Calculated properties

- ZnSiO3 in C2/m: DFT-LDA conduction-band effective mass 0.35 m_e
- NaLaZr2O6 in I-42m, No. 121: revPBE calculated minimum vertical band gap 3.805 eV
- LaScO3 in C2/m, No. 12: CHGNet 0.3.0 (machine-learned potential) mean atomic volume 14.3 A^3/atom; vs experimental value: LaScO3 (Pnma): volume = 13.31 Å³/atom (diffraction)
- WMoO6 in P4mm, at 4.5 GPa: DFT (PBE) a 5.303 Å, calculated density 5.598 g/cm^3, average nearest-neighbor distance 1.818 Å, maximum distance from W to its first-shell neighbors 1.901 Å, (V − V0)/V0 -3.521 %
- rutile-type SiO2, uniaxial ε_[110] = +2.4%, ε⊥ = 0: non-SCC DFTB (tight binding) E_strained − E_unstrained 8.837 meV/atom, uniaxial stress (tension positive) 15.16 GPa
- Sn in Pm-3m, No. 221: DFT (PBE) compression modulus 46 GPa; vs experimental value: Sn (I41/amd): bulk modulus = 56.82 GPa (diamond anvil XRD)
- ordered HgS0.5Se0.5 in Cm, No. 8: Stillinger-Weber (force field) lowest zone-center optical phonon frequency (negative if imaginary) 47.16 cm-1
- W3MoSe6Te2 in Pmm2: PBE+D3(BJ) directionally averaged hole effective mass (harmonic mean) 0.979 m_e, G_Hill 42.92 GPa, polycrystalline Young's modulus (Hill) 102.0 GPa, ν (Hill average) 0.189
- Ir2NiCuAl4 in Cmmm: DFT (PBEsol) ΔEf -0.67 eV/atom
- BN, sheet: rSCAN EA 0.88 eV
- beta-Sc: DFT (PBE) mean atomic volume 24.9 A^3/atom; vs experimental value: Sc (P63/mmc): volume = 25.00 Å³/atom (diffraction)
- ordered GeS0.25Se0.75 in Pm, No. 6, +2% equibiaxial strain in (001), other strain components zero: rev-vdW-DF2 average nearest-neighbor distance 2.540 Å, shortest S nearest-neighbour distance 2.429 Å, maximum distance from S to its first-shell neighbors 2.526 Å
- rutile VO2 in P42/mnm, No. 136, uniaxial strain ∥ [001]: -1.5%: DFT (PBEsol) a 4.559 Å, unit cell dimension c 2.765 Å, calculated density 4.794 g/cm^3, average nearest-neighbor distance 1.900 Å, shortest O nearest-neighbour distance 1.900 Å, maximum distance from O to its first-shell neighbors 1.920 Å; vs experimental value: unstrained VO2 (C4 (rutile type), P42/mnm): density = 4.65 g/cm³; unstrained VO2 (rutile, P42/mnm): a = 4.54 Å (X-ray diffraction)
- PbSi5Ge6 in P3m1, +2% uniaxial strain along [0001], other dimensions held: DFT (PBE) average nearest-neighbor distance 2.476 Å, shortest Ge nearest-neighbour distance 2.430 Å, maximum distance from Ge to its first-shell neighbors 2.850 Å
- Ta3NbCo8 in R3m, +1.5% biaxial strain in the (0001) plane: DFT (PBE) net magnetic moment μ 0.22 Bohr magnetons per atom
- ordered GdSe0.5Te0.5 in R-3m, No. 166: SevenNet-l3i5 (machine-learned potential) G_Hill 21.94 GPa, polycrystalline Young's modulus (Hill) 58.63 GPa, ν (Hill average) 0.336, aggregate compressional wave velocity VP 3.371 km/s, vt (polycrystal) 1.674 km/s, ΘD (elastic) 185.0 K
- Mn in Fm-3m, No. 225: MEAM (force field) mean atomic volume 12.5 A^3/atom; vs experimental value: Mn (I-43m): volume = 12.21 Å³/atom (298 K, diffraction)
- AuSn8Sb in C222, No. 21: MACE-MPA-0 (machine-learned potential) mean atomic volume 27.9 A^3/atom
- ordered InP0.5As0.5 in P-4m2, No. 115, applied [110]–[001] shear of +1.2%: GFN1-xTB (tight binding) lowest zone-center optical phonon frequency (negative if imaginary) 33.27 cm-1
- InTe in R3m, +1.2% biaxial strain in the (0001) plane: HSE06@PBE (remark: doubtful: the gap is so narrow that the bands may be crossed or inverted) calculated VBM–CBM gap 0.09 eV; vs experimental value: unstrained InTe (tetragonal TlSe-type, I4/mcm): band gap = 0.4 eV (77 K, scanning tunnelling spectroscopy)
- ZnO in P4/mmm: rVV10 a 2.860 Å, unit cell dimension c 3.516 Å, calculated density 4.698 g/cm^3, average nearest-neighbor distance 2.022 Å, shortest Zn nearest-neighbour distance 2.022 Å, maximum distance from Zn to its first-shell neighbors 2.022 Å; vs experimental value: ZnO (hexagonal, P63mc): density = 5.66 g/cm³
- TiTaSiGe in Cm, No. 8, applied [001]–[010] shear of +5.4%: revPBE density of states within about 0.2 eV of the Fermi energy 0.497 states/eV per atom, average Fermi velocity 4.319 10⁵ m/s, E_strained − E_unstrained 7.803 meV/atom, shear stress σs 2.817 GPa
- PtNiAl2 in P21, -0.8% biaxial strain in the (010) plane: MACE-MPA-0 (machine-learned potential) mean atomic volume 13.5 A^3/atom
- Ba2ZrTiO6 in I4mm, No. 107, same cell size and shape as Pb2ZrTiO6: DFT-LDA calculated VBM–CBM gap 2.30 eV; vs experimental value: unstrained Ba2ZrTiO6 (alloy, Pm-3m): band gap = 3.3 eV (diffuse reflectance)
- Al4TeSeS2 in P3m1, No. 156: DFT-LDA lowest zone-center optical phonon frequency (negative if imaginary) 23.63 cm-1
- Fe4CoNi in Pm: PET-OMat-S (machine-learned potential) mean atomic volume 11.4 A^3/atom
- V2O2Se in I41md, No. 109, at a pressure of 4.5 GPa: DFT (PBEsol) net magnetic moment μ 0.00 Bohr magnetons per atom
- orthorhombic BaCl2 in Pnma, No. 62, +1.5% equibiaxial strain in (100), other strain components zero: DFT (PBEsol) (remark: without LO-TO splitting) ω_max(Γ) 196 cm-1
- ordered TiGa0.5Al0.5 in P4/mmm, No. 123, under biaxial strain of +1.5% in the (001) plane: DFT-LDA calculated VBM–CBM gap 0.00 eV
- InTaS2Se2 in Pm, +1% biaxial strain in the (100) plane, other dimensions held: r2SCAN+rVV10 calculated VBM–CBM gap 0.40 eV
- Li2GeWO6 in P4/m, No. 83: HSE06 hybrid DFT calculated VBM–CBM gap 2.98 eV
- TiNb2TaSi4 in Pmm2, No. 25, uniaxial strain ∥ [100]: -2%: DFT (PBEsol) density of states within about 0.2 eV of the Fermi energy 0.441 states/eV per atom, E_strained − E_unstrained 0.596 meV/atom, uniaxial stress (tension positive) -0.615 GPa